Simulation summary

rocksalt EuTe
functional: HSE06
ΔEf: -1.93 eV atom⁻¹
expt.: formation enthalpy = -389.9 kJ/mol

Zr2Co (No. 140)
functional: PBE
ΔEf: -0.27 eV atom⁻¹
expt.: formation enthalpy = -79.19 kJ/mol (298 K, direct synthesis calorimetry)

CaZnOS (No. 186)
functional: PBE+D3
ΔEf: -1.94 eV atom⁻¹

MgTe2O5 (Pbcn)
functional: r2SCAN+rVV10, corrected for spin-orbit coupling
ΔEf: -1.64 eV atom⁻¹

inverse spinel CuFe2O4 (No. 74)
functional: revPBE
ΔEf: -0.94 eV atom⁻¹
expt.: CuFe2O4 (phase not stated): formation enthalpy = -231.35 kcal/mol (298 K)

CsTa3O6(SeO3)2 (P-3m1)
functional: MS2
ΔEf: -2.18 eV atom⁻¹

RbCuZrS3 (Cmcm)
functional: revTPSS
ΔEf: -1.31 eV atom⁻¹

NbCo3 (No. 186)
functional: BEEF-vdW
ΔEf: -0.07 eV atom⁻¹
expt.: NbCo3 (phase not stated): formation enthalpy = -14.1 kcal/mol (298 K)

NiO (No. 225)
functional: r2SCAN+D4
ΔEf: -1.20 eV atom⁻¹
expt.: formation enthalpy = -57.5 kcal/mol (298 K)

BaEu2ZnO5 (Pnma)
functional: PBEsol
ΔEf: -2.60 eV atom⁻¹

beta-Ag8SnSe6
functional: r2SCAN0
remark: it relaxed far from the starting structure
ΔEf: -0.32 eV atom⁻¹
expt.: formation enthalpy = -320.4 kJ/mol, or -0.2214 eV/atom (298 K, EMF)

CrSi (P213)
functional: vdW-DF3-opt2
ΔEf: -0.27 eV atom⁻¹
expt.: formation enthalpy = -60.41 kJ/mol (298.15 K)

cubic RuSe2
functional: PBE+D3
ΔEf: -0.48 eV atom⁻¹
expt.: formation enthalpy = -0.5579 eV/atom (pyrite type, 298 K)

PbCrO4 (P21/c)
functional: r2SCAN+D4
ΔEf: -1.81 eV atom⁻¹
expt.: formation enthalpy = -225.2 kcal/mol (single crystal, 298 K)

Ba2B10O17 (P-1)
functional: optB86b-vdW
ΔEf: -2.71 eV atom⁻¹

BiPS4 (No. 73)
functional: B3LYP
ΔEf: -0.30 eV atom⁻¹

YNiAl (No. 189)
functional: PBE0
ΔEf: -0.62 eV atom⁻¹

Cr23C6 (No. 225)
functional: optB88-vdW
ΔEf: -0.09 eV atom⁻¹
expt.: formation enthalpy = -341 kJ/mol, or -0.122 eV/atom (298.15 K, oxygen-saturated carbide, third-law CO equilibrium)

CsCdAuS2 (No. 67)
functional: B3LYP
ΔEf: -0.90 eV atom⁻¹

KEuPSe4 (No. 11)
functional: r2SCAN
ΔEf: -1.16 eV atom⁻¹

BiCuOSe (No. 129)
functional: r2SCAN
ΔEf: -0.72 eV atom⁻¹

NaInO2 (No. 166)
functional: vdW-DF2
ΔEf: -1.83 eV atom⁻¹

HoPt2 (Fd-3m)
functional: HSE06+D3
ΔEf: -1.25 eV atom⁻¹

CrB-type ScSi
functional: r2SCAN
ΔEf: -0.87 eV atom⁻¹